Simulation summary

compound & symmetry & case & observed & method & result \\
\hline
NbP (niobium phosphide) & I41md, #109 & - & - & RPBE & volume 16.3 Å³ per atom \\
Fe2Co5Pd3 & P3m1, #156 & - & - & EAM (force field) & bulk modulus 170 GPa \\
MgY2NiLi & Cmmm, #65 & - & - & PET-OMat-S (machine-learned potential) & shear modulus (Hill average) 16.73 GPa; Young's modulus (Hill average) 43.68 GPa; Poisson's ratio (Hill average) 0.306; longitudinal speed of sound in a polycrystal 3.942 km/s; transverse speed of sound in a polycrystal 2.085 km/s; elastic Debye temperature 243.6 K \\
Ga2TeSe & Fmmm, #69 & -1% (001) biaxial strain & GaTe0.5Se0.5 (alloy, monoclinic, C2/m): band gap 1.8 eV (nanostructure, photoluminescence) & PBE & theoretical band gap 0.00 eV \\
Hf2SnSiO8 & Pmmm, #47 & - & - & PBEsol & formation energy -2.80 eV per atom \\
ZrTaNb4N6 & P3m1, #156 & +0.75% (0001) biaxial strain & - & PBEsol & density of states within about 0.4 eV of the Fermi level 0.256 states/eV per atom; energy relative to the unstrained cell 2.513 meV/atom; mean in-plane stress, positive in tension 5.304 GPa \\
PbSnS2 & R-3m, #166 & - & - & PBEsol & volume 24.7 Å³ per atom \\
ZnCr2Se4 & Fd-3m & - & ordered moment 3 μB (for Cr, 4.2 K) & SCAN & largest spin moment on one atom 2.833 μB \\
Ag2TaNbO6 & R3, #146 & - & - & r2SCAN & theoretical band gap 1.93 eV \\
LiAg7 & Fm-3m, #225 & - & - & PET-OMAD-S (machine-learned potential) & longitudinal speed of sound in a polycrystal 3.930 km/s; transverse speed of sound in a polycrystal 1.940 km/s; elastic Debye temperature 255.6 K \\
PdS2 (palladium disulfide) & P-3m1, #164 & - & - & PBE+D3(BJ) & density of states within about 0.2 eV of the Fermi level 0.328 states/eV per atom; energy relative to the Pbca structure 57.24 meV/atom \\
CuBiTe2 & R3m, #160 & - & CuBiTe2 (phase not stated): formation enthalpy -61.3 kJ/mol, or -0.159 eV/atom (298 K, EMF) & PBEsol & formation energy 0.06 eV per atom \\